Calculated properties

SrTiN2 (space group P4/nmm), carriers: electrons, per-atom: 0.05 / r2SCAN (remark: the doped crystal may be unstable) / T_c at 0.05 e/atom electron doping (r2SCAN): 0.3 K / T_c (anisotropic, r2SCAN, 0.05 e⁻/atom doping): 1.2 K / r2SCAN λ_ep at 0.05 e⁻/atom doping: 0.34 / ω_log (r2SCAN, electron doping of 0.05 e/atom): 21.9 meV
Na6Cu3Ti2GeO12 (space group P-1) / r2SCAN+U (remark: the magnetic order is undecided) / magnetization M: 0.12 Bohr magnetons per atom
Na2LuO2(0001) surface (space group P-3m1) / r2SCAN+rVV10 / surface energy γ: 0.46 J m-2
ZrMo2N4 (space group Cc) / r2SCAN / ΔH_f: -1.09 eV/atom
TiRu2O6 (space group P2_12_12) / r2SCAN / magnetization M: 0.00 Bohr magnetons per atom
Sc2S (space group P-3m1) / r2SCAN / ΔH_f: -1.40 eV/atom
Sc3MgZr4Tc16 (space group P3m1) / r2SCAN / magnetization M: 0.00 Bohr magnetons per atom
ordered ScSe0.5S0.5 (space group R3m) / Boltzmann transport in two models of scattering (r2SCAN's bands fitted to HSE06's, with spin-orbit coupling) / dual-sign Seebeck coefficient at 300 K: -3 μV K⁻¹
Li2SiSb (space group P4/mmm) / r2SCAN / ratio of the second-largest to the largest principal plasma energy: 1 / flat-surface solar absorptance: 23 % / luminous transmittance in daylight (10 nm film): 35 % / localized surface plasmon resonance quality factor −ε_1/ε_2 at 532 nm: 1.98 / reflectance at 532 nm: 58 % / reflectance contrast between polarisations at 532 nm: 80 points
hexagonal Dy2O3 / HSE06 (remark: 4f levels left out) / calculated minimum direct band gap: 5.95 eV [experimental value: Dy2O3 (Ia-3): band gap = 4.8 eV]
TaOF2 (space group P4/mmm) / r2SCAN+rVV10 / ΔH_f: -2.98 eV/atom
Al2Mo3O8 (space group P6_3mc), non-spin-polarized / r2SCAN / ρ_calc: 5.84 g/cm³ / crystal binding energy relative to isolated atoms: 6.01 eV/atom
Mg2CdAs2 (space group P3m1) / r2SCAN+rVV10 / K_0: 61 GPa
KCl (space group P63/mmc) / r2SCAN / V/N: 31.2 Å^3/atom [experimental value: KCl (Fm-3m): volume = 30.94 Å³/atom (diffraction)]
La3Mg2 (space group I4/mmm) / r2SCAN / ρ_calc: 4.67 g/cm³ / energy relative to competing phases: 11 meV/atom / crystal binding energy relative to isolated atoms: 3.14 eV/atom / electronic DOS g(E_F): 1.13 per eV per atom
FeNiSi2 (space group P2_1) / r2SCAN / shear modulus of elasticity: 127 GPa / Young modulus: 315 GPa